orthorhombic AuTi4 in Fmmm, no. 69 | r2SCAN | volume 17.2 Å³ per atom
Cd3Zn2Se3Te2 in Cm | r2SCAN | volume 28.6 Å³ per atom
MgSc2Fe in P4/mmm, -1% biaxial strain in the (001) plane | SevenNet-0 (machine-learned potential) | volume 19.6 Å³ per atom
CsIn5S8 in C2/m | MACE-MPA-0 (machine-learned potential) | volume 25.0 Å³ per atom
alpha-ThSi2-type LaSi2 | TM | volume 21.0 Å³ per atom
tetragonal Al3Ru4Ta in P4/mmm, no. 123 | PET-OMAD-S (machine-learned potential) | volume 13.7 Å³ per atom
Sn6Si3C in I-4m2, at 4 GPa | r2SCAN | volume 24.7 Å³ per atom
tetragonal SnCo2Sc in P4/mmm, no. 123, P4/mmm-ordered, unlike-pair fraction 33% | MACE-MPA-0 (machine-learned potential) | volume 15.1 Å³ per atom; vs experiment: SnCo2Sc (Fm-3m): volume 14.81 Å³/atom (diffraction)
rhombohedral PbSb in R3m, no. 160 | r²SCAN+rVV10 | volume 35.9 Å³ per atom
Ni12AlBi3 in P4/mmm | PBEsol | volume 12.8 Å³ per atom
MgCu2-type Ni2Sc | PBEsol | volume 13.2 Å³ per atom; vs experiment: volume 13.84 Å³/atom (diffraction)
FeGaI6 in Cm, at 2 GPa | HSE06+D3 | volume 37.8 Å³ per atom
cubic NbNaO3 in Pm-3m, no. 221 | HSE06 | volume 12.2 Å³ per atom; vs experiment: volume 12.24 Å³/atom (diffraction)
stannite Cu2CdGeSe4 in I-42m, -4.5% biaxial strain in the (100) plane | PBEsol | volume 21.9 Å³ per atom
trigonal Al2Cu2MgCa in P-3m1, no. 164 | PBEsol | volume 18.4 Å³ per atom
monoclinic NbZr5C5 in C2/m, no. 12, under uniaxial strain of +0.75% in the [001] direction | r²SCAN+D3(BJ)-ATM | volume 13.8 Å³ per atom
orthorhombic Hg3TeSe2 in Cmc2_1, no. 36, under uniaxial strain of -3% in the [001] direction | Stillinger-Weber (force field) | volume 29.5 Å³ per atom
orthorhombic PdNb5TiTa in Immm, no. 71, under uniaxial strain of -2.4% in the [100] direction | BEEF-vdW | volume 17.5 Å³ per atom
trigonal Zn8Mn3Hf in P3m1, no. 156 | MACE-MPA-0 (machine-learned potential) | volume 14.8 Å³ per atom
cubic InMo4Ti in F-43m, no. 216 | r²SCAN+rVV10 | volume 17.1 Å³ per atom
SrCo3O4 in Cmmm | r2SCAN | volume 13.1 Å³ per atom
rhombohedral Ag3AsO4 in R3c, no. 161, under uniaxial strain of +1% in the [11-20] direction | HSE06 | volume 14.9 Å³ per atom; vs experiment: unstrained Ag3AsO4 (P-43n): volume 14.31 Å³/atom (diffraction)
tetragonal CuIr3Zr2Si4 in P-4m2, no. 115, under biaxial strain of +1% in the (001) plane | MACE-MPA-0 (machine-learned potential) | volume 16.0 Å³ per atom
Ti4CoAg in P4/mmm | r2SCAN | volume 15.8 Å³ per atom